Calculated properties

When rhombohedral ordered GeS₀.₅Se₀.₅ (space group R3̄m) is calculated with DFT (PBE), the atomic volume is 21.3 Å³/atom.
We ran DFT-LDA on rock-salt GeS (space group Fm-3m) and found that its atomic volume is 18.5 Å³/atom. Experimentally, GeS (Pnma) has a volume of 20.48 Å³/atom (diffraction).
When HfTiO4 (space group Pmn21) (at 10 GPa) is calculated with DFT (PBE), the atomic volume is 11.2 Å³/atom.
We ran GFN1-xTB (tight binding) on monoclinic Ni₇PdSi₈ (space group Pm) (remark: doubtful: it relaxed to a cell whose proportions differ from the given one's by over 8%) and found that its atomic volume is 14.2 Å³/atom.
When monoclinic zirconia (space group P2₁/c) (under uniaxial strain of -2% in the [001] direction) is calculated with DFT-LDA, the atomic volume is 11.2 Å³/atom. In the lab, unstrained ZrO2 (P21/c) shows a volume of 11.74 Å³/atom (diffraction).
We ran SevenNet-0 (machine-learned potential) on cubic Co₂Ta (space group Fd3̄m) and found that its atomic volume is 12.7 Å³/atom. Measurements on Co2Ta (Fd-3m) find a volume of 12.59 Å³/atom (diffraction).
We ran PET-MAD-S 1.6 (machine-learned potential) on tetragonal SnTiPb₂O₆ (space group P4/mmm) (at 15 GPa) and found that its atomic volume is 12.0 Å³/atom.
We ran PET-OMat-S (machine-learned potential) on orthorhombic NiInBr₃ (space group Pnma) and found that its atomic volume is 27.5 Å³/atom.
We ran PET-OMat-S (machine-learned potential) on AgO (space group P42/mmc) (-0.75% biaxial strain in the (001) plane) and found that its atomic volume is 15.0 Å³/atom. As measured, unstrained AgO (C2/c) has a volume of 13.33 Å³/atom (diffraction).
We ran rigid-ion Morse (force field) on α-chromia (biaxially strained by -1% in the (0001) plane) and found that its atomic volume is 9.7 Å³/atom. In experiments on unstrained Cr2O3 (R-3c), the volume is 9.64 Å³/atom (diffraction).
We ran PET-OMat-S (machine-learned potential) on monoclinic ordered TiSi₀.₅Ge₀.₅ (space group P2₁/m) and found that its atomic volume is 15.6 Å³/atom.
We ran DFT (PBE) on tetragonal TiGdO₂S (space group P4/mmm) and found that its atomic volume is 14.9 Å³/atom.
When tetragonal Zr₂Pb₃O₇ (space group I4/mmm) is calculated with MACE-MPA-0 (machine-learned potential), the atomic volume is 15.7 Å³/atom.
When tetragonal ordered RbGeCl₁.₅Br₁.₅ (space group P4̄m2) is calculated with DFT-LDA, the atomic volume is 28.8 Å³/atom.
When rhombohedral Au₄NaSb₂ (space group R3̄m) is calculated with PET-OMAD-S (machine-learned potential), the atomic volume is 21.7 Å³/atom.
When rhombohedral ordered Si₀.₅Ge₀.₅ (space group R3̄m) (biaxially strained by +2% in the (0001) plane) is calculated with GFN1-xTB (tight binding), the atomic volume is 23.7 Å³/atom.
We ran DFT (r2SCAN) on Na3V6N11 (space group P4bm) and found that its atomic volume is 13.9 Å³/atom.
We ran DFT (PBEsol) on EuSn3 (space group P4/mmm) and found that its atomic volume is 25.6 Å³/atom.
We ran SevenNet-l3i5 (machine-learned potential) on HfZrV2O8 (space group C222) and found that its atomic volume is 13.0 Å³/atom.
When Al (space group Fm-3m) is calculated with DFT (r2SCAN), the atomic volume is 16.0 Å³/atom. In experiments on Al (Fm-3m), the volume is 16.60 Å³/atom (diffraction).
We ran DFT (PBEsol) on tetragonal TiHfBa₃O₇ (space group I4mm) and found that its atomic volume is 14.9 Å³/atom.
When orthorhombic WNbCN (space group Pmma) (biaxially strained by -4.5% in the (001) plane) is calculated with DFT (PBE), the atomic volume is 9.9 Å³/atom.
We ran MACE-MPA-0 (machine-learned potential) on cubic GaReBe₄ (space group F4̄3m) and found that its atomic volume is 9.7 Å³/atom.
When tetragonal AlSc₂YN₄ (space group I4̄m2) is calculated with DFT (PBEsol), the atomic volume is 11.5 Å³/atom.
We ran PBE+D3(BJ) on rhombohedral ordered WSe₀.₂₅S₁.₇₅ (space group R3m) (biaxially strained by -0.5% in the (0001) plane) and found that its atomic volume is 17.6 Å³/atom.
When cubic ZnCa₃S₄ (space group Pm3̄m) is calculated with DFT (r2SCAN), the atomic volume is 21.7 Å³/atom.
We ran DFT (PBE) on trigonal LiK₅F₆ (space group P3̄m1) and found that its atomic volume is 17.9 Å³/atom.
We ran DFT-LDA on HfZrS4 (space group Pmmn) and found that its atomic volume is 19.5 Å³/atom.
When trigonal ordered Cd₀.₅Zn₀.₅O (space group P3m1) is calculated with DFT (PBE), the atomic volume is 14.6 Å³/atom.
We ran PET-OMAD-S (machine-learned potential) on trigonal In₃NPAs (space group P3m1) and found that its atomic volume is 22.8 Å³/atom.
When orthorhombic InTlAsBr (space group Fmmm) (biaxially strained by +2% in the (100) plane) is calculated with PET-OMat-S (machine-learned potential), the atomic volume is 31.9 Å³/atom.
We ran PET-OMat-S (machine-learned potential) on tetragonal Co₄MgO₅ (space group I4̄m2) and found that its atomic volume is 12.3 Å³/atom.